Relaxed structures from a DFT study of W on C's site in Si2CN4 (Aea2)

They can include metastable forms and reference structures, such as a clean host or a free molecule. Learned potentials proposed many of the starting structures, and made any amorphous part.

A periodic cell (C23N96Si48W), relaxed in r2SCAN with forces of up to 0.20 eV/Å left:
168
Lattice="0 -13.9259 0 0 0 -14.5487 10.9346 -6.963 -7.2743" pbc="T T T"
N 10.66 -19.71 -21.501
N 10.245 -17.068 -21.085
N 8.732 -7.935 -19.891
Si 8.829 -9.759 -19.53
Si 7.624 -18.006 -19.359
Si 10.389 -16.733 -19.415
C 8.296 -6.86 -19.391
N 10.722 -15.109 -19.12
C 10.893 -13.923 -19.031
N 7.926 -5.794 -19.024
N 7.516 -10.449 -18.66
N 10.286 -10.093 -18.686
N 6.133 -17.625 -18.624
N 8.877 -17.095 -18.638
Si 8.711 -16.648 -16.972
Si 7.698 -10.968 -17.009
Si 4.899 -9.757 -16.959
Si 10.434 -9.716 -16.997
Si 5.989 -4.093 -16.952
C 8.214 -13.808 -16.855
N 8.105 -12.609 -16.91
C 10.897 -20.801 -16.751
N 8.325 -15.01 -16.767
N 10.761 -8.071 -16.818
N 5.192 -8.108 -16.686
C 5.432 -6.925 -16.739
N 5.68 -5.744 -16.747
N 7.5 -17.62 -16.219
N 10.224 -16.993 -16.215
N 6.181 -10.673 -16.237
N 3.4 -10.195 -16.222
N 8.922 -10.051 -16.222
N 4.757 -3.163 -16.208
Si 6.034 -11.099 -14.569
Si 2.275 -4.301 -14.556
Si 7.674 -18.001 -14.546
Si 4.909 -16.741 -14.53
Si 10.382 -16.662 -14.527
Si 0.439 -11.225 -14.538
Si 3.204 -9.91 -14.535
Si 8.749 -9.713 -14.534
N 5.763 -12.758 -14.394
N 2.825 -5.896 -14.379
N 0.128 -1.538 -14.443
C 5.486 -13.93 -14.345
C 10.926 -13.849 -14.298
N 8.37 -8.09 -14.276
C 2.788 -7.102 -14.325
C 8.225 -6.893 -14.321
N 8.084 -5.697 -14.322
N 5.218 -15.103 -14.245
N 10.76 -15.042 -14.242
N 2.761 -8.305 -14.216
N 6.155 -17.683 -13.804
N 8.869 -17.025 -13.778
N 2.001 -10.931 -13.807
N 7.532 -10.694 -13.796
N 4.75 -10.221 -13.815
N 10.257 -10.074 -13.776
N 0.732 -4.12 -13.79
N 3.412 -3.247 -13.788
Si 8.698 -16.737 -12.079
Si 2.158 -11.186 -12.107
Si 7.697 -11.065 -12.113
Si 4.915 -9.823 -12.149
Si 10.428 -9.758 -12.086
Si 0.558 -4.219 -12.083
Si 6.005 -4.182 -12.14
Si 3.275 -2.865 -12.116
N 5.578 -5.805 -11.969
C 8.229 -13.896 -11.855
N 8.141 -12.688 -11.866
N 5.275 -8.196 -11.893
C 5.439 -7.001 -11.949
N 2.911 -15.167 -11.847
N 8.326 -15.1 -11.785
C 2.687 -13.984 -11.83
N 10.891 -8.166 -11.768
N 2.468 -12.8 -11.731
N 0.116 -5.773 -11.59
N 7.509 -17.767 -11.368
N 10.226 -17.118 -11.364
N 6.151 -10.771 -11.398
N 0.657 -10.735 -11.368
N 3.401 -10.202 -11.4
N 2.067 -3.83 -11.356
N 4.795 -3.218 -11.374
N 8.879 -10.037 -11.347
Si 7.669 -18.308 -9.713
Si 10.367 -16.873 -9.669
Si 4.993 -16.79 -9.702
Si 5.989 -11.126 -9.725
Si 0.489 -11.032 -9.681
Si 3.252 -9.782 -9.735
N 7.929 -6.06 -9.685
Si 2.225 -4.134 -9.672
Si 8.797 -9.788 -9.627
C 5.527 -13.966 -9.485
N 5.644 -12.763 -9.47
N 2.922 -8.137 -9.527
C 2.742 -6.947 -9.462
N 5.418 -15.168 -9.441
N 0.075 -12.643 -9.361
N 10.668 -15.25 -9.307
N 2.564 -5.758 -9.339
N 2.012 -10.691 -8.952
N 7.484 -10.715 -8.964
N 10.24 -10.498 -8.986
N 4.753 -10.177 -8.97
N 3.456 -3.158 -8.956
N 6.158 -17.823 -8.943
N 8.874 -17.306 -8.935
N 8.823 -8.182 -8.887
C 8.587 -6.834 -8.9
N 0.708 -3.702 -8.949
Si 8.714 -16.828 -7.299
Si 7.644 -11.182 -7.316
Si 2.175 -11.061 -7.283
Si 10.521 -10.093 -7.347
Si 4.926 -9.791 -7.303
Si 5.98 -4.174 -7.256
Si 0.537 -4.068 -7.273
Si 3.297 -2.768 -7.292
W 9.714 -7.286 -7.18
N 8.229 -15.221 -7.095
C 8.084 -14.026 -7.14
C 2.733 -13.878 -7.065
N 7.916 -12.832 -7.134
N 5.32 -8.165 -7.071
N 2.937 -15.065 -7.047
N 2.53 -12.691 -7.025
C 5.432 -6.966 -7.022
N 0.158 -5.693 -7.022
N 5.559 -5.773 -6.89
N 8.957 -10.343 -6.569
N 7.516 -17.8 -6.497
N 0.668 -10.685 -6.528
N 6.161 -10.732 -6.534
N 3.415 -10.121 -6.531
N 2.064 -3.719 -6.547
N 4.805 -3.13 -6.522
Si 0.511 -11.093 -4.863
Si 3.238 -9.77 -4.853
Si 2.232 -4.125 -4.889
Si 4.916 -16.659 -4.845
Si 6.027 -11.01 -4.846
N 0.152 -12.729 -4.651
C 2.757 -6.945 -4.662
N 2.686 -5.742 -4.682
N 5.25 -15.01 -4.604
C 0.042 -13.927 -4.598
C 5.53 -13.835 -4.59
N 2.837 -8.148 -4.589
N 5.824 -12.663 -4.521
N 2.029 -10.751 -4.107
N 4.76 -10.109 -4.098
N 0.699 -3.85 -4.139
N 3.41 -3.136 -4.101
Si 0.593 -4.335 -2.492
Si 2.188 -11.163 -2.439
Si 3.229 -2.849 -2.408
N 0.439 -6.005 -2.346
C 2.707 -13.979 -2.191
N 2.615 -12.779 -2.229
C 0.076 -7.145 -2.215
N 2.813 -15.175 -2.104
N 0.672 -10.869 -1.672
N 2.068 -3.9 -1.683

A periodic cell (C23N96Si48W, charge -2), relaxed in r2SCAN with forces of up to 0.15 eV/Å left:
168
Lattice="0 -13.9259 0 0 0 -14.5487 10.9346 -6.963 -7.2743" pbc="T T T"
N 10.724 -19.527 -21.558
N 10.848 -8.359 -21.402
N 10.259 -16.933 -21.093
C 8.542 -7.001 -19.74
Si 7.727 -18.226 -19.427
Si 10.374 -16.726 -19.398
Si 8.75 -9.76 -19.423
N 8.321 -8.176 -19.19
N 8.115 -5.876 -19.217
N 10.737 -15.127 -18.986
N 8.872 -17.13 -18.664
N 7.537 -10.774 -18.639
N 10.268 -10.178 -18.642
Si 8.72 -16.754 -17.004
Si 7.696 -11.101 -16.969
Si 4.956 -9.796 -16.962
Si 10.41 -9.768 -16.989
Si 6.022 -4.176 -16.991
C 10.928 -20.872 -16.747
N 8.338 -15.126 -16.724
C 8.199 -13.928 -16.733
N 8.056 -12.732 -16.673
N 5.287 -8.168 -16.679
N 10.771 -8.14 -16.711
C 5.47 -6.977 -16.712
N 5.62 -5.783 -16.658
N 7.52 -17.712 -16.224
N 10.238 -17.086 -16.234
N 6.182 -10.749 -16.2
N 3.441 -10.179 -16.223
N 8.917 -10.149 -16.196
N 4.81 -3.176 -16.24
Si 4.942 -16.732 -14.566
Si 10.398 -16.704 -14.565
Si 0.47 -11.063 -14.552
Si 3.255 -9.82 -14.551
Si 7.679 -18.037 -14.548
Si 6.033 -11.088 -14.518
Si 8.757 -9.748 -14.531
Si 2.253 -4.193 -14.546
N 5.303 -15.098 -14.312
N 10.783 -15.076 -14.319
C 5.499 -13.91 -14.306
N 2.862 -8.198 -14.286
N 8.396 -8.117 -14.288
C 2.818 -6.993 -14.345
C 8.233 -6.923 -14.307
N 2.786 -5.789 -14.347
N 8.076 -5.729 -14.263
N 5.699 -12.722 -14.239
N 6.167 -17.671 -13.808
N 8.885 -17.042 -13.808
N 2.028 -10.782 -13.813
N 7.536 -10.693 -13.756
N 4.776 -10.151 -13.792
N 10.264 -10.101 -13.757
N 0.727 -4.004 -13.786
N 3.434 -3.171 -13.801
Si 8.711 -16.696 -12.123
Si 2.183 -11.108 -12.134
Si 7.709 -11.008 -12.063
Si 4.926 -9.756 -12.123
Si 10.429 -9.731 -12.074
Si 0.56 -4.188 -12.089
Si 6.004 -4.116 -12.136
Si 3.275 -2.802 -12.126
N 2.91 -15.105 -11.852
N 8.353 -15.045 -11.885
C 2.734 -13.914 -11.883
C 8.246 -13.841 -11.864
N 5.299 -8.129 -11.87
C 5.44 -6.931 -11.925
N 5.551 -5.733 -11.946
N 2.584 -12.719 -11.834
N 8.148 -12.635 -11.791
N 10.899 -8.128 -11.823
C 0.016 -6.979 -11.738
N 0.236 -5.796 -11.674
N 7.513 -17.689 -11.387
N 10.239 -17.055 -11.393
N 0.675 -10.735 -11.385
N 6.159 -10.704 -11.37
N 3.408 -10.127 -11.381
N 2.075 -3.775 -11.358
N 4.798 -3.137 -11.381
N 8.89 -9.976 -11.31
Si 7.673 -18.219 -9.726
Si 10.367 -16.766 -9.7
Si 4.975 -16.721 -9.703
Si 0.521 -11.093 -9.71
Si 6.015 -11.052 -9.695
Si 3.258 -9.757 -9.706
N 7.884 -5.968 -9.719
Si 2.229 -4.105 -9.679
Si 8.793 -9.638 -9.579
C 5.509 -13.891 -9.477
N 5.673 -12.696 -9.463
N 5.345 -15.086 -9.438
N 10.614 -15.119 -9.417
N 0.175 -12.717 -9.425
N 2.894 -8.126 -9.444
C 2.75 -6.927 -9.447
N 2.605 -5.732 -9.387
N 6.162 -17.723 -8.972
N 8.889 -17.217 -8.959
N 2.036 -10.716 -8.953
N 7.501 -10.633 -8.939
N 10.263 -10.281 -8.926
N 4.762 -10.132 -8.944
C 8.484 -6.725 -8.855
N 0.712 -3.739 -8.932
N 3.449 -3.13 -8.947
N 8.746 -8.056 -8.85
Si 8.71 -16.774 -7.304
Si 2.197 -11.075 -7.277
Si 7.659 -11.125 -7.291
Si 4.943 -9.773 -7.266
Si 0.547 -4.094 -7.259
Si 6.015 -4.144 -7.296
Si 3.3 -2.789 -7.268
C 8.06 -13.98 -7.176
N 7.875 -12.792 -7.188
Si 10.456 -9.932 -7.236
N 8.209 -15.172 -7.129
W 9.634 -7.005 -7.11
C 0.005 -6.917 -7.055
N 2.924 -15.088 -6.996
C 2.741 -13.897 -7.037
N 2.559 -12.705 -7.018
N 5.295 -8.148 -7.013
C 5.446 -6.952 -7.047
N 5.573 -5.755 -7.026
N 0.164 -5.723 -7.007
N 7.522 -17.749 -6.544
N 0.683 -10.705 -6.532
N 6.156 -10.741 -6.515
N 8.937 -10.352 -6.494
N 3.423 -10.125 -6.518
N 2.068 -3.747 -6.522
N 4.81 -3.161 -6.531
Si 0.523 -11.063 -4.857
Si 2.224 -4.128 -4.853
Si 4.991 -16.775 -4.847
Si 6.028 -11.113 -4.838
Si 3.28 -9.78 -4.838
N 5.361 -15.145 -4.561
C 0.042 -13.888 -4.602
C 5.5 -13.947 -4.609
N 0.145 -12.689 -4.61
N 5.635 -12.748 -4.597
N 2.911 -8.152 -4.561
C 2.756 -6.957 -4.624
N 2.596 -5.763 -4.633
N 6.185 -17.779 -4.12
N 2.045 -10.736 -4.104
N 4.789 -10.163 -4.089
N 0.703 -3.792 -4.095
N 3.454 -3.181 -4.105
Si 2.193 -11.107 -2.425
Si 0.573 -4.186 -2.42
Si 3.289 -2.825 -2.428
N 2.926 -15.121 -2.183
C 2.719 -13.934 -2.201
N 2.525 -12.744 -2.177
C 0.014 -7.001 -2.197
N 0.355 -5.846 -2.199
N 0.703 -10.692 -1.684
N 2.082 -3.793 -1.669

A periodic cell (C23N96Si48W, charge -4), relaxed in r2SCAN with forces of up to 0.36 eV/Å left:
168
Lattice="0 -13.9259 0 0 0 -14.5487 10.9346 -6.963 -7.2743" pbc="T T T"
N 10.226 -16.969 -21.066
Si 7.646 -18.077 -19.37
Si 10.371 -16.722 -19.391
Si 8.773 -9.785 -19.444
N 8.425 -8.144 -19.212
C 8.22 -6.958 -19.17
C 10.932 -13.923 -19.055
N 10.736 -15.111 -19.01
N 8.001 -5.776 -19.045
N 8.866 -17.101 -18.627
N 7.528 -10.696 -18.649
N 10.269 -10.152 -18.648
Si 8.716 -16.727 -16.953
Si 7.684 -11.057 -16.974
Si 10.426 -9.791 -16.97
Si 4.934 -9.738 -16.991
Si 5.93 -4.068 -16.954
N 5.36 -8.104 -16.766
C 10.932 -6.961 -16.762
N 8.367 -15.087 -16.704
C 8.202 -13.893 -16.745
N 8.046 -12.697 -16.732
N 10.805 -8.159 -16.734
C 5.455 -6.901 -16.748
N 5.559 -5.7 -16.672
N 7.473 -17.669 -16.223
N 10.227 -17.1 -16.197
N 6.176 -10.683 -16.232
N 3.443 -10.07 -16.239
N 8.919 -10.127 -16.203
N 4.742 -3.068 -16.223
Si 0.494 -10.954 -14.65
Si 7.635 -18.047 -14.552
Si 6.008 -11.072 -14.562
Si 3.263 -9.745 -14.572
Si 2.232 -4.108 -14.572
Si 10.405 -16.777 -14.495
Si 4.915 -16.688 -14.546
Si 8.769 -9.759 -14.51
N 10.802 -15.127 -14.273
C 5.473 -13.892 -14.31
C 10.932 -13.924 -14.294
N 5.65 -12.701 -14.327
N 2.945 -8.108 -14.265
N 8.323 -8.14 -14.313
C 2.839 -6.907 -14.329
C 8.172 -6.946 -14.334
N 7.997 -5.754 -14.333
N 2.756 -5.706 -14.32
N 5.331 -15.084 -14.207
N 6.127 -17.689 -13.801
N 8.861 -17.102 -13.804
N 2.013 -10.662 -13.814
N 7.528 -10.742 -13.809
N 4.776 -10.13 -13.803
N 10.285 -10.054 -13.756
N 0.703 -3.912 -13.793
N 3.41 -3.119 -13.775
Si 2.156 -11.097 -12.17
Si 8.693 -16.792 -12.111
Si 7.688 -11.121 -12.129
Si 4.924 -9.809 -12.119
Si 0.559 -4.161 -12.117
Si 5.998 -4.176 -12.127
Si 3.282 -2.805 -12.096
Si 10.441 -9.631 -12.007
N 5.529 -5.792 -11.955
N 8.188 -15.18 -11.912
C 8.103 -13.978 -11.927
C 2.709 -13.925 -11.897
N 7.994 -12.776 -11.9
N 2.504 -12.738 -11.941
C 5.42 -6.99 -11.903
N 2.928 -15.107 -11.769
N 5.265 -8.184 -11.82
N 0.195 -5.772 -11.738
N 10.787 -8.131 -11.49
N 7.51 -17.807 -11.375
N 10.226 -17.051 -11.406
N 6.141 -10.787 -11.396
N 0.661 -10.732 -11.373
N 3.401 -10.187 -11.375
N 8.894 -10.189 -11.394
N 2.063 -3.782 -11.352
N 4.796 -3.197 -11.36
C 10.932 -6.961 -10.885
Si 7.743 -18.306 -9.691
Si 4.999 -16.815 -9.68
Si 10.326 -16.653 -9.738
Si 0.503 -11.094 -9.696
Si 5.996 -11.145 -9.716
Si 3.246 -9.827 -9.7
Si 8.748 -9.807 -9.705
Si 2.213 -4.157 -9.678
C 10.933 -13.923 -9.552
N 10.313 -14.959 -9.534
C 5.475 -13.982 -9.472
N 5.571 -12.779 -9.49
N 0.126 -12.726 -9.462
N 2.885 -8.186 -9.456
C 2.728 -6.991 -9.471
N 8.054 -5.957 -9.48
N 5.368 -15.182 -9.396
N 8.373 -8.237 -9.412
N 2.564 -5.796 -9.431
C 8.84 -7.007 -9.326
N 8.87 -17.165 -8.952
N 7.486 -10.812 -8.964
N 10.174 -10.533 -8.968
N 4.754 -10.201 -8.957
N 6.187 -17.815 -8.948
N 2.011 -10.756 -8.93
N 0.702 -3.785 -8.923
N 3.456 -3.214 -8.948
W 10.93 -20.879 -8.589
Si 10.436 -9.926 -7.376
N 10.914 -8.347 -7.423
Si 8.697 -16.774 -7.299
Si 7.668 -11.137 -7.298
Si 4.921 -9.812 -7.288
Si 6.015 -4.195 -7.271
Si 3.293 -2.837 -7.278
Si 2.16 -11.125 -7.237
Si 0.525 -4.108 -7.221
N 2.929 -15.13 -7.056
C 8.092 -13.975 -7.056
C 2.756 -13.938 -7.061
N 5.279 -8.182 -7.054
N 8.173 -15.177 -7.046
N 7.988 -12.775 -6.992
N 2.608 -12.743 -7.042
C 5.457 -6.992 -7.037
N 0.128 -5.758 -6.998
N 5.601 -5.799 -6.932
N 7.519 -17.763 -6.501
N 0.645 -10.832 -6.482
N 6.154 -10.753 -6.529
N 8.917 -10.219 -6.539
N 3.401 -10.142 -6.535
N 2.069 -3.783 -6.529
N 4.802 -3.195 -6.527
Si 4.931 -16.707 -4.854
Si 3.242 -9.763 -4.854
Si 6.006 -11.074 -4.846
Si 2.237 -4.093 -4.836
N 5.398 -15.09 -4.682
Si 0.488 -11.255 -4.733
C 2.828 -6.906 -4.652
C 5.51 -13.893 -4.629
N 2.937 -8.108 -4.626
N 2.744 -5.703 -4.637
N 5.667 -12.699 -4.547
N 0.144 -12.758 -4.22
N 6.133 -17.685 -4.086
N 2.035 -10.694 -4.12
N 4.788 -10.097 -4.121
N 0.703 -3.836 -4.131
N 3.419 -3.076 -4.1
Si 0.604 -4.23 -2.462
Si 2.182 -11.076 -2.431
Si 3.185 -2.577 -2.417
N 0.618 -5.925 -2.252
N 2.872 -14.925 -2.208
C 2.088 -13.875 -2.052
N 2.557 -12.645 -2.138
N 0.756 -10.349 -1.694
N 2.059 -3.717 -1.677
N 0.016 -12.532 -0.143

A periodic cell (C23N96Si48W, charge -3, atomic moments summing to 0.7 μB), relaxed in r2SCAN with forces of up to 0.25 eV/Å left:
168
Lattice="0 -13.9259 0 0 0 -14.5487 10.9346 -6.963 -7.2743" pbc="T T T"
N 10.221 -16.944 -21.082
Si 7.639 -18.103 -19.394
Si 10.38 -16.74 -19.392
Si 8.78 -9.807 -19.424
N 8.433 -8.174 -19.171
C 8.203 -6.991 -19.183
N 7.946 -5.814 -19.121
N 10.649 -15.114 -19.012
C 10.933 -13.945 -18.987
N 7.525 -10.733 -18.66
N 10.272 -10.201 -18.659
N 8.867 -17.155 -18.644
Si 8.713 -16.786 -16.972
Si 7.681 -11.122 -16.991
Si 4.948 -9.788 -16.972
Si 10.423 -9.801 -16.993
Si 5.955 -4.136 -16.969
C 8.197 -13.956 -16.762
N 8.065 -12.757 -16.764
C 5.501 -6.972 -16.753
N 8.337 -15.153 -16.705
N 5.416 -8.175 -16.736
N 10.752 -8.165 -16.739
N 5.603 -5.772 -16.714
N 7.489 -17.738 -16.221
N 10.23 -17.141 -16.226
N 6.172 -10.77 -16.231
N 8.909 -10.175 -16.23
N 3.436 -10.08 -16.24
N 4.768 -3.167 -16.225
C 2.452 -13.924 -16.058
Si 10.38 -16.769 -14.555
Si 4.9 -16.739 -14.554
Si 6.011 -11.138 -14.554
Si 0.519 -10.991 -14.553
Si 3.295 -9.753 -14.561
Si 8.748 -9.806 -14.557
Si 2.24 -4.159 -14.565
Si 7.628 -18.091 -14.545
C 2.953 -6.916 -14.369
N 2.861 -5.719 -14.406
N 5.383 -15.147 -14.261
N 10.721 -15.124 -14.311
W 1.266 -13.976 -14.282
C 5.51 -13.952 -14.305
C 10.929 -13.936 -14.327
N 5.71 -12.764 -14.286
N 0.115 -12.57 -14.267
N 8.381 -8.176 -14.307
N 3.098 -8.105 -14.273
C 8.192 -6.986 -14.324
N 8.004 -5.796 -14.282
N 0.228 -1.51 -14.26
N 6.117 -17.736 -13.801
N 8.866 -17.137 -13.804
N 7.53 -10.762 -13.8
N 2.021 -10.567 -13.796
N 4.8 -10.178 -13.802
N 10.259 -10.158 -13.798
N 0.68 -4.109 -13.804
N 3.393 -3.137 -13.805
C 2.457 -13.903 -12.479
Si 2.215 -11.151 -12.166
Si 8.699 -16.772 -12.129
Si 7.67 -11.114 -12.12
Si 4.927 -9.793 -12.131
Si 10.412 -9.788 -12.12
Si 0.587 -4.224 -12.098
Si 5.938 -4.132 -12.12
Si 3.213 -2.651 -12.138
N 8.305 -15.139 -11.913
N 2.875 -15.005 -11.86
C 8.175 -13.941 -11.902
N 2.649 -12.714 -11.903
N 5.37 -8.168 -11.893
N 10.771 -8.158 -11.871
C 5.458 -6.964 -11.895
C 10.932 -6.962 -11.89
N 8.053 -12.741 -11.837
N 5.559 -5.762 -11.834
N 0.27 -5.812 -11.595
N 7.48 -17.735 -11.378
N 10.219 -17.103 -11.386
N 6.155 -10.751 -11.374
N 0.685 -10.717 -11.384
N 8.894 -10.152 -11.376
N 3.413 -10.102 -11.384
N 2.075 -3.765 -11.373
N 4.756 -3.13 -11.385
Si 7.633 -18.105 -9.699
Si 4.92 -16.708 -9.718
Si 10.361 -16.736 -9.705
Si 0.543 -11.114 -9.729
Si 5.983 -11.1 -9.699
Si 3.255 -9.768 -9.719
Si 8.759 -9.819 -9.685
Si 2.229 -4.116 -9.71
N 10.501 -15.069 -9.47
C 10.894 -13.93 -9.511
C 8.204 -6.998 -9.459
N 7.936 -5.823 -9.456
C 0.017 -0.012 -9.494
N 5.345 -15.108 -9.388
C 5.466 -13.911 -9.443
N 0.187 -12.745 -9.439
N 5.625 -12.717 -9.403
N 8.446 -8.179 -9.422
N 2.906 -8.132 -9.424
C 2.765 -6.934 -9.448
N 2.632 -5.736 -9.4
N 6.125 -17.706 -8.955
N 7.496 -10.737 -8.951
N 8.862 -17.165 -8.949
N 2.031 -10.71 -8.942
N 10.229 -10.286 -8.945
N 4.767 -10.128 -8.948
N 0.709 -3.782 -8.943
N 3.423 -3.143 -8.937
Si 8.694 -16.751 -7.284
Si 2.19 -11.079 -7.272
Si 7.665 -11.112 -7.281
Si 10.487 -9.94 -7.26
Si 4.923 -9.772 -7.272
Si 0.557 -4.148 -7.271
Si 5.975 -4.127 -7.277
Si 3.269 -2.794 -7.268
N 8.166 -15.149 -7.103
C 8.089 -13.949 -7.091
N 2.89 -15.096 -6.994
C 2.729 -13.902 -7.039
N 2.565 -12.708 -7.022
N 7.993 -12.748 -7.025
N 5.289 -8.143 -7.012
C 5.434 -6.946 -7.041
N 0.2 -5.785 -7.013
N 5.574 -5.751 -7.011
N 7.495 -17.739 -6.52
N 0.679 -10.733 -6.511
N 6.155 -10.725 -6.528
N 8.917 -10.204 -6.535
N 3.413 -10.126 -6.512
N 2.06 -3.77 -6.516
N 4.775 -3.155 -6.51
Si 6.003 -11.087 -4.852
Si 4.922 -16.715 -4.827
Si 0.538 -11.099 -4.825
Si 3.249 -9.785 -4.821
Si 2.238 -4.102 -4.827
N 5.393 -15.106 -4.629
C 5.496 -13.907 -4.625
N 0.132 -12.728 -4.604
N 5.64 -12.711 -4.593
N 2.891 -8.138 -4.58
C 2.765 -6.937 -4.613
N 2.643 -5.736 -4.597
N 6.129 -17.714 -4.099
N 2.043 -10.752 -4.076
N 4.787 -10.123 -4.107
N 0.699 -3.791 -4.112
N 3.408 -3.096 -4.077
Si 2.215 -11.169 -2.358
Si 0.579 -4.165 -2.434
Si 3.234 -2.635 -2.369
N 0.335 -5.823 -2.231
N 2.991 -14.984 -2.092
N 2.603 -12.704 -2.014
N 0.7 -10.596 -1.682
N 2.051 -3.752 -1.679

A periodic cell (C23N96Si48W, charge -1, atomic moments summing to 0.8 μB), relaxed in r2SCAN with forces of up to 0.22 eV/Å left:
168
Lattice="0 -13.9259 0 0 0 -14.5487 10.9346 -6.963 -7.2743" pbc="T T T"
N 10.248 -17.022 -21.088
N 10.71 -8.362 -21.147
Si 7.664 -18.161 -19.396
Si 10.361 -16.703 -19.405
Si 8.73 -9.873 -19.411
N 10.581 -15.055 -19.097
N 8.28 -8.261 -19.13
C 8.143 -7.064 -19.145
N 7.991 -5.866 -19.089
N 8.868 -17.167 -18.658
N 10.245 -10.226 -18.655
N 7.51 -10.83 -18.644
Si 8.705 -16.777 -16.99
Si 7.69 -11.145 -16.966
Si 4.975 -9.787 -16.983
Si 10.418 -9.787 -17.004
Si 5.982 -4.16 -16.971
C 10.915 -20.862 -16.796
N 8.281 -15.159 -16.757
N 10.767 -8.135 -16.827
C 8.182 -13.959 -16.735
N 8.08 -12.759 -16.651
N 5.41 -8.174 -16.738
C 5.492 -6.972 -16.734
N 5.577 -5.771 -16.668
N 7.504 -17.75 -16.229
N 10.225 -17.082 -16.226
N 6.175 -10.774 -16.225
N 8.91 -10.154 -16.235
N 3.462 -10.104 -16.231
N 4.795 -3.153 -16.234
Si 7.662 -18.085 -14.551
Si 4.958 -16.729 -14.554
Si 10.378 -16.722 -14.554
Si 0.564 -10.992 -14.594
Si 8.753 -9.789 -14.561
Si 3.307 -9.732 -14.552
Si 2.256 -4.107 -14.556
N 0.22 -12.614 -14.503
Si 6.02 -11.113 -14.544
C 2.891 -6.893 -14.373
N 2.81 -5.692 -14.374
N 5.444 -15.126 -14.335
N 10.73 -15.09 -14.281
C 5.53 -13.927 -14.31
C 10.932 -13.901 -14.326
N 8.37 -8.165 -14.303
N 3 -8.091 -14.322
C 8.213 -6.971 -14.32
N 8.06 -5.777 -14.276
N 5.635 -12.726 -14.236
N 6.145 -17.741 -13.806
N 8.869 -17.099 -13.81
N 7.543 -10.757 -13.803
N 2.062 -10.627 -13.797
N 4.815 -10.127 -13.809
N 10.269 -10.125 -13.801
N 0.709 -3.947 -13.821
N 3.433 -3.09 -13.808
W 0.511 -13.824 -13.227
C 2.382 -14.114 -12.348
Si 8.704 -16.746 -12.134
Si 2.136 -11.159 -12.15
Si 7.696 -11.105 -12.124
Si 4.92 -9.822 -12.123
Si 10.408 -9.744 -12.123
Si 0.603 -4.159 -12.12
Si 5.995 -4.176 -12.127
Si 3.324 -2.665 -12.128
N 2.037 -12.848 -12.017
C 10.922 -20.838 -11.889
N 8.264 -15.134 -11.877
C 8.176 -13.932 -11.897
N 8.088 -12.729 -11.86
N 10.738 -8.104 -11.886
C 5.429 -6.998 -11.874
N 5.656 -5.814 -11.874
N 3.24 -14.923 -11.832
N 5.199 -8.181 -11.814
C 0.014 -6.944 -11.816
N 0.378 -5.796 -11.739
N 7.523 -17.753 -11.387
N 10.235 -17.049 -11.393
N 6.177 -10.747 -11.389
N 0.676 -10.636 -11.361
N 3.432 -10.284 -11.375
N 8.906 -10.137 -11.361
N 2.076 -3.647 -11.377
N 4.808 -3.193 -11.37
Si 7.681 -18.111 -9.71
Si 4.978 -16.746 -9.702
Si 10.372 -16.668 -9.719
Si 0.514 -11.072 -9.711
Si 5.984 -11.13 -9.723
Si 3.259 -9.804 -9.73
Si 8.727 -9.806 -9.672
Si 2.245 -4.101 -9.724
N 2.883 -8.152 -9.557
C 2.757 -6.949 -9.558
N 10.561 -15.007 -9.488
C 5.482 -13.948 -9.478
C 10.875 -13.843 -9.483
N 5.555 -12.744 -9.499
C 8.179 -7.003 -9.45
N 2.632 -5.747 -9.512
N 5.431 -15.149 -9.376
N 0.119 -12.702 -9.446
N 8.288 -8.202 -9.407
N 8.041 -5.808 -9.447
N 6.168 -17.754 -8.956
N 8.893 -17.141 -8.961
N 7.503 -10.809 -8.961
N 4.776 -10.148 -8.964
N 0.725 -3.75 -8.956
N 2.025 -10.724 -8.946
N 10.247 -10.124 -8.918
N 3.458 -3.156 -8.943
Si 8.712 -16.806 -7.281
Si 7.628 -11.197 -7.289
Si 2.184 -11.089 -7.276
Si 4.935 -9.806 -7.287
Si 6.002 -4.187 -7.283
Si 0.563 -4.116 -7.283
Si 3.301 -2.8 -7.272
Si 10.395 -9.879 -7.204
C 8.064 -14.031 -7.064
N 7.912 -12.838 -7.052
N 8.188 -15.227 -7.013
N 2.951 -15.095 -6.991
C 2.748 -13.907 -7.034
N 2.543 -12.719 -7.012
N 5.337 -8.192 -7.012
C 5.452 -6.993 -7.044
N 5.556 -5.793 -7.012
N 0.198 -5.749 -7.037
N 7.532 -17.828 -6.532
N 6.127 -10.797 -6.531
N 0.671 -10.716 -6.531
N 8.866 -10.311 -6.513
N 3.413 -10.125 -6.538
N 2.069 -3.754 -6.522
N 4.811 -3.186 -6.528
Si 4.967 -16.764 -4.853
Si 0.527 -11.056 -4.85
Si 3.286 -9.748 -4.866
Si 5.987 -11.141 -4.849
Si 2.214 -4.099 -4.841
N 5.392 -15.155 -4.577
C 5.479 -13.953 -4.603
N 5.565 -12.751 -4.565
N 0.167 -12.683 -4.567
N 2.967 -8.107 -4.613
C 2.765 -6.918 -4.62
N 2.563 -5.731 -4.569
N 6.149 -17.77 -4.105
N 2.048 -10.681 -4.122
N 4.792 -10.14 -4.11
N 0.706 -3.72 -4.091
N 3.439 -3.137 -4.104
Si 2.209 -11.018 -2.442
Si 0.557 -4.075 -2.409
Si 3.289 -2.747 -2.429
N 2.963 -15.034 -2.192
C 2.743 -13.846 -2.219
N 2.537 -12.659 -2.205
N 0.237 -5.712 -2.151
N 0.739 -10.533 -1.703
N 2.065 -3.695 -1.673
